First-principles data

Crystal	Symmetry	System	Functional	Remark	Volume [Å³ per atom]	lab value
CdHgTe2	P3m1	-	PBE	-	36.6	-
tetragonal Ru5Ta3B2	P4/mbm	uniaxial strain ε = -2.4% along [110]	PET-MAD-S 1.6 (machine-learned potential)	-	13.1	-
orthorhombic HgSnSeTe	Pmm2	uniaxial strain ε = +1.5% along [010]	PET-OMat-S (machine-learned potential)	-	30.4	-
spinel cadmium gallate	Fd-3m	biaxial ε_∥ = -0.5%, (001) plane	PBEsol	-	11.5	-
MgZn3S4	Pmm2	-	LDA	-	19.8	-
orthorhombic ZrHfN	Cmmm	-	PET-OMat-S (machine-learned potential)	-	15.8	-
ScGaO3	R32	at 8 GPa	MACE-MPA-0 (machine-learned potential)	-	10.5	-
tetragonal ZnGeO2	P4/nmm	-	LDA	-	12.7	-
trigonal Ga3P2Sb	P3m1	-	PBEsol	-	22.7	-
HgZn5S3Se3	P3m1	-	MACE-MPA-0 (machine-learned potential)	-	23.1	-
tetragonal Sn2LaKO6	P4/mmm	uniaxial strain ε = -2% along [001]	CHGNet 0.3.0+D3(BJ) (machine-learned potential)	-	13.5	-
ScNi6AsP3	P-6m2	+2.4% uniaxial strain along [0001]	PBE	-	12.7	-
D022 niobium trialuminide	-	at a pressure of 6 GPa	r²SCAN	-	15.1	-
tetragonal MoTiN	I-4m2	uniaxial strain ε = +2% along [001]	PBEsol	-	11.8	-
cubic Ru2SrBaO6	Fm-3m	at a pressure of 7.5 GPa	MACE-MPA-0 (machine-learned potential)	-	12.5	-
α-magnesium bismuthide	-	-	r²SCAN	-	27.8	-
In3AlN4	Pm	+1% uniaxial strain along [100]	PBEsol	-	14.2	-
TiWO5	Cc	+2.4% biaxial strain in the (100) plane	PET-MAD-S 1.6 (machine-learned potential)	-	11.8	-
rhombohedral TiHf4CN4	R3m	biaxial ε_∥ = -3%, (0001) plane	MACE-MPA-0 (machine-learned potential)	-	11.0	-
stishovite (silica)	-	at a pressure of 2.5 GPa	r2SCAN+rVV10	-	7.7	SiO2 (P42/mnm) at ambient pressure: volume 7.75 Å³/atom (diffraction)
trigonal Sn2CuAu	P-3m1	biaxial ε_∥ = -0.8%, (10-10) plane	PBEsol	-	20.5	-
Cd5Se2Te3	I-4m2	-	Stillinger-Weber (force field)	-	31.4	-
monoclinic AlGa3P2As2	Pm	biaxial ε_∥ = +0.8%, (001) plane	GFN1-xTB (tight binding)	-	22.9	-
tetragonal Pb4Pt	P4/nbm	at a pressure of 3 GPa	EAM (force field)	doubtful: it relaxed to a cell whose proportions differ from the given one's by over 8%	27.3	Pb4Pt (P4/nbm) at ambient pressure: volume 26.55 Å³/atom (diffraction)
hexagonal MoW2NbSe8	P-6m2	biaxial ε_∥ = -1.5%, (0001) plane	PBE+D3(BJ)	-	19.6	-
tetragonal In3CuAs2Se2	P-4m2	uniaxial strain ε = -1.5% along [110]	PET-MAD-S 1.6 (machine-learned potential)	-	26.3	-
rock-salt RbCl	Fm-3m	-	MS2	-	36.0	volume 35.63 Å³/atom (diffraction)
VWN2	Pmm2	-0.8% uniaxial strain along [001]	PBE+rVV10L	-	9.4	-
t-tellurium	-	-	r2SCAN+D3(BJ)	-	34.1	volume 33.99 Å³/atom (diffraction)
TiMo	Cmme	-	EAM (force field)	-	16.5	-
Pb2ZrSnO6	R3m	-	MACE-MPA-0 (machine-learned potential)	-	14.8	-
bcc zirconium	-	-	PBE	-	22.9	volume 23.72 Å³/atom (diffraction)